BaBiPO6 (space group P312) was studied in r2SCAN, where its V/N equals 14.6 Å³ per atom.
Within mBEEF, lanthanum gallate (space group Pm-3m) is found to have a V/N of 11.7 Å³ per atom. When LaGaO3 (Pnma) is measured, the volume is 11.78 Å³/atom (diffraction).
Within r²SCAN+D3(BJ), ordered In0.625Ga0.375S (space group P3m1) is found to have a V/N of 24.5 Å³ per atom.
HfV3O6 (space group R-3) (-0.8% biaxial strain in the (0001) plane) was studied in PBEsol, where its V/N equals 11.6 Å³ per atom.
Within LDA, Pt3Ni5Ge3Si5 (space group Cm) (at 3 GPa) is found to have a V/N of 13.1 Å³ per atom.
Within SOGGA, Ti3V2N4 (space group C2/m) (at 16 GPa) is found to have a V/N of 9.2 Å³ per atom.
V6RuCo (space group Pm-3) was studied in SevenNet-l3i5 (machine-learned potential), where its V/N equals 13.1 Å³ per atom.
Within r²SCAN+rVV10, TaSiC2 (space group Pmm2) is found to have a V/N of 11.5 Å³ per atom.
beta-lead monoxide (space group Pbcm) (+0.8% uniaxial strain along [001]) was studied in HSE06+D3, where its V/N equals 20.1 Å³ per atom. In the lab, unstrained PbO (Pbcm) shows a volume of 19.22 Å³/atom (diffraction).
Within rSCAN, Rh2CuGe (space group Fm-3m) is found to have a V/N of 13.1 Å³ per atom.
Ag4IrCu3 (space group C2/m) was studied in SevenNet-0 (machine-learned potential), where its V/N equals 15.5 Å³ per atom.
Within HISS+SOC, Hf3TiO8 (space group I-42m) is found to have a V/N of 10.8 Å³ per atom.
ordered Mg0.4Cd0.6S0.6Se0.4 (space group Imm2) (-1% uniaxial strain along [001]) was studied in HSE06, where its V/N equals 25.6 Å³ per atom.
SrAgSn (space group P-6m2) was studied in PBEsol, where its V/N equals 26.6 Å³ per atom.
Pt3S4 (space group R-3m) (at 1 GPa) was studied in r2SCAN, where its V/N equals 18.1 Å³ per atom.
C9H5N (space group P-1) (at 0.5 GPa) was studied in HSE06+D3(BJ) (remark: doubtful: the cell isn't fully relaxed), where its V/N equals 10.6 Å³ per atom. As measured, C9H5N (P-1) at ambient pressure has a volume of 11.57 Å³/atom (173 K, diffraction).